formula, symmetry, lab value, theory, cell volume per atom [Å³ per atom]
Li2HgCl4, I-42m, -, r2SCAN+rVV10, 23.7
Sb3Se4, C2/m, -, vdW-DF-cx, 26.9
LaAgTa2O7, I-4m2, -, DFT (r2SCAN), 14.8
ZrMo3N4, Pm-3m, -, DFT (r2SCAN), 10.8
CsBa2Ga2F11, I4/mmm, -, DFT (r2SCAN), 17.1
GdNi3Al9, R32, volume 16.26 Å³/atom (diffraction), DFT (r2SCAN), 16.0
RbTmW2O8, C2/c, -, hybrid DFT (HSE06), 13.2
CuNi3O6, Cmmm, -, DFT (r2SCAN), 9.1
CePt3Si, P4mm, -, DFT (r2SCAN), 18.4
BaIn2Sb4, Pnma, -, r2SCAN+rVV10, 32.6
CsBaBi, Pnma, -, r2SCAN+rVV10, 49.4
In2O3, Pbcn, In2O3 (R-3c): volume 12.61 Å³/atom (diffraction), r2SCAN+rVV10, 12.2